Computed values

Compound  Symmetry  measured  Functional  Volume [Å³ per atom]
monoclinic Na2KPO2S2  C2, No. 5  -  r²SCAN  19.6
triclinic AuBiCl6  P-1, No. 2  volume = 27.10 Å³/atom (diffraction)  r2SCAN+rVV10  26.4